{"formula": "Ag-Cu-Al compound AgCuAl3", "sg": "Cm", "case": "+2.4% [100] uniaxial strain", "xc": "RPBE+D3", "density of states within about 0.2 eV of the Fermi energy [states/eV per atom]": 0.328}
{"formula": "ordered In0.5Al0.5P", "sg": "R3m", "case": "-2.4% [11-20] uniaxial strain", "xc": "SevenNet-l3i5 (machine-learned potential)", "mean atomic volume [Å³/atom]": 23.2}
{"formula": "Pd-Cu-Au-Sn compound PdCuAuSn", "sg": "Pmm2", "xc": "MACE-MPA-0 (machine-learned potential)", "mean atomic volume [Å³/atom]": 16.9}
{"formula": "alpha-strontium disilicide", "xc": "PET-OMat-S (machine-learned potential)", "K0 [GPa]": 59, "observed": "bulk modulus 50.3 GPa (SrSi2 type)"}
{"formula": "AlGa2P3O12", "sg": "C2", "case": "+1% uniaxial strain along [010]", "xc": "PBE", "mean atomic volume [Å³/atom]": 13.7}
{"formula": "Zn3Al2Ge3N8", "sg": "Pm", "case": "-2.4% uniaxial strain along [100], other dimensions held", "xc": "MACE-MPA-0 (machine-learned potential)", "elastic strain energy [meV per atom]": 5.567, "axial stress under uniaxial loading (tensile positive) [GPa]": -6.103}
{"formula": "orthorhombic SiS2", "sg": "Ibam", "case": "+0.8% biaxial strain in the (001) plane", "xc": "PBE+D3(BJ)", "remark": "without LO-TO splitting", "maximum zone-center phonon frequency (no LO-TO splitting) [cm⁻¹]": 612, "observed": "unstrained SiS2 (bulk chain structure of edge-sharing tetrahedra, Ibam): highest zone-centre phonon 630 cm⁻¹ (Raman)"}
{"formula": "Sn2GeSi3N8", "sg": "Pm", "case": "-1.2% [001] uniaxial strain", "xc": "HSE06@PBE", "calculated lowest direct band-gap energy E_dir [eV]": 3.250}